[DFT (PBEsol)] ordered NaI0.5Cl0.5 (space group P4/mmm): ρ_calc = 3.071 g/cc, nearest-neighbor distance averaged over all atoms = 3.030 Å, avg. distance from Cl to its 6 NNs = 3.042 Å, avg. distance from I to its 6 NNs = 3.042 Å
[DFT (PBEsol)] Ba3MgS4 (space group Pm-3m): optical anisotropy Δn (ne − no) = 0.000
[DFT (PBEsol)] YAg (space group R-3m): bulk modulus B = 76 GPa [measured: YAg (Pm-3m): bulk modulus = 70.1 GPa (single crystal, from measured single-crystal elastic constants)]
[r2SCAN meta-GGA] D022 TaNi3: V/N = 12.0 Å3/atom [measured: volume = 12.26 Å³/atom (diffraction)]
[PET-MAD-S 1.6 (machine-learned potential)] Sc3YN (space group Pm-3m) (remark: without LO-TO splitting): highest phonon wavenumber at q = 0 (without LO–TO splitting) = 326 cm^-1
[DFT (PBEsol)] LaInGe (space group P63/mmc): formation enthalpy = -0.59 eV atom⁻¹
[DFT (PBEsol)] InB2N3 (space group P3m1): Debye temperature from elastic constants = 705.2 K
[r2SCAN meta-GGA] vacancy-ordered double perovskite Cs2PbCl6 (space group Fm-3m): ρ_calc = 3.892 g/cc, nearest-neighbor distance averaged over all atoms = 2.810 Å, unit-cell parameter a = 10.54 Å, avg. NN distance at the Pb site (6 neighbors) = 2.548 Å [measured: a = 10.44 Å (K2PtCl6 type (J1_1))]
[DFT (PBEsol)] ScGaAl2N4 (space group P-42m), +3.6% equibiaxial strain in (001), other strain components zero: lowest q = 0 optical phonon frequency ν_opt (minus sign if imaginary) = 201.6 cm^-1
[DFT (PBEsol)] RuAl (space group P-6m2), on the lattice of RuCu: room-temperature resistivity = 8.5 uOhm cm [measured: unstrained RuAl (Pm-3m): resistivity = 14.3 μΩ cm (polycrystal, 300 K, van der Pauw)]
[PET-OMAD-S (machine-learned potential)] Nb6SnSb (space group Pm-3): V/N = 18.1 Å3/atom
[DFT (PBEsol)] ordered Si0.5Ge0.5 (space group Imm2): V/N = 22.5 Å3/atom
[MEAM (force field)] fcc Ir (space group Fm-3m), +1.8% shear strain between [001] and [110]: strain energy = 3.857 meV atom⁻¹, shear stress = 4.851 GPa
[DFT (PBEsol)] ZrPd2Si2 (space group I4/mmm): formation enthalpy = -0.87 eV atom⁻¹
[GW (G0W0 from PBE)] zinc-blende CdS (space group F-43m), -3.6% biaxial strain in the (001) plane: computed Eg^dir = 1.865 eV [measured: unstrained CdS (sphalerite, F-43m): band gap = 2.42 eV (298 K)]
[r2SCAN meta-GGA] WSi (space group P-6m2): room-temperature resistivity = 14.5 uOhm cm
[DFT (PBEsol)] ordered Al0.75In0.25Sb (space group P-43m): empirical Vickers hardness estimate = 3.977 GPa, polycrystalline longitudinal elastic wave velocity vl = 4.308 km s⁻¹, isotropic aggregate VS = 2.382 km s⁻¹, Debye temperature from elastic constants = 252.8 K
[r2SCAN meta-GGA] W (space group Im-3m), -1% isotropic strain within the (111) plane: N(E) within ~0.2 eV of EF = 0.395 states/eV per atom, mean carrier speed at the Fermi energy = 8.600 10⁵ m/s, isotropically averaged Drude plasma energy = 7.586 eV, free-carrier plasma energy in the ab plane = 7.599 eV, Drude plasma frequency for light polarized along c = 7.560 eV, (ρλ)_avg over directions = 8.808 10⁻¹⁶ Ω m² [measured: W (Im-3m): product of resistivity and mean free path = 10.1 10⁻¹⁶ Ω m² (film, by Fuchs' model, Fuchs-Sondheimer fit of resistivity against thickness); unstrained W (Im-3m): plasma energy = 6.2 eV (295 K, Drude fit), plasma energy = 6.41 eV (Drude fit by eye to infrared optical constants)]
[DFT (PBEsol)] layered LiCoO2 (space group R-3m), at a pressure of 15 GPa: V/N = 7.3 Å3/atom [measured: LiCoO2 (R-3m) at ambient pressure: volume = 8.06 Å³/atom (diffraction)]
[MACE-MPA-0 (machine-learned potential)] In2Ni (space group I4/mcm) (remark: without LO-TO splitting): highest phonon wavenumber at q = 0 (without LO–TO splitting) = 190 cm^-1
[DFT (PBEsol)] KYS2 (space group R-3m): average electron effective mass = 0.54 mₑ
[HSE06@PBE] MgHg2Te3 (space group I-4m2), on the lattice of MgCd2Te3: computed bandgap = 0.93 eV
[DFT (PBEsol)] WC-type ZrTe (remark: without LO-TO splitting): highest phonon wavenumber at q = 0 (without LO–TO splitting) = 211 cm^-1
[DFT (PBEsol)] tetragonal YPO4: bulk modulus B = 147 GPa [measured: bulk modulus = 149 GPa (zircon, 300 K, synchrotron powder XRD)]